DFT results

VNbS4 [Cmmm], at 4 gigapascals by DFT-PBEsol => length of lattice vector a 8.138 Å, b 8.197 Å, c lattice constant 3.174 Å, mass density 4.268 g/cm³, average nearest-neighbor distance ⟨dNN⟩ 2.306 Å, shortest Nb–neighbor distance in the first coordination shell 2.383 Å
NiSi (nickel monosilicide) [Pmmn], uniaxial strain ε = -1.2% along [010] by DFT-PBEsol => length of lattice vector a 3.000 Å, b 3.214 Å, c lattice constant 4.689 Å, mass density 6.375 g/cm³, average nearest-neighbor distance ⟨dNN⟩ 2.342 Å, shortest Ni–neighbor distance in the first coordination shell 2.342 Å; vs measured: NiSi (Pmmn): a = 3.027 Å (powder XRD, on the paper's own axes); unstrained NiSi (B31 (MnP type), Pnma): density = 5.86 g/cm³